Compound  Symmetry  System  Method  Calculated smallest direct gap [eV]  experimental value
beta-H2CdO2  -  ε_biax = +1% in the (0001) plane, all other strains zero  TASK  3.865  -
orthorhombic Ta3CuO8  Pmmn  -  HSEsol  1.782  -
demicheleite-(Br) (BiSBr)  -  biaxially strained by -3% in the (100) plane  HSE06@PBE  2.869  BiSBr (Pnma): smallest direct gap = 1.97 eV (nanostructure, diffuse reflectance)
rutile SnO2  P42/mnm  -2% uniaxial strain along [001]  DFT (LDA)  1.229  unstrained SnO2 (rutile, P42/mnm): band gap = 3.62 eV (298 K)
HfSe2  -  sheet, +0.8% biaxial strain in its plane  DFT-PBE  1.586  -
orthorhombic ordered Ba0.5Sr0.5ZrO3  Amm2  -  GW (G0W0@PBE)  5.071  -
W2SSe3  P-3m1  P-3m1 order with 5% unlike pairs  DFT (LDA)  1.518  -
defect chalcopyrite Ga2CdTe4  I-4  biaxially strained by -1% in the (100) plane  PW91  1.190  -
monoclinic ordered Si0.5Ge0.5O2  P21  biaxially strained by +3% in the (001) plane  DFT-HSE06  6.155  -
GaAs  -  -  GLLB-SC  0.562  band gap = 1.4 eV (300 K)
hexagonal ordered Ge1.5Sn1.5N4  P-6  biaxially strained by -2.4% in the (0001) plane  HSE06@PBE  1.960  -
trigonal ordered GaSe0.75S0.25  P3m1  -  DFT-PBE  0.979  -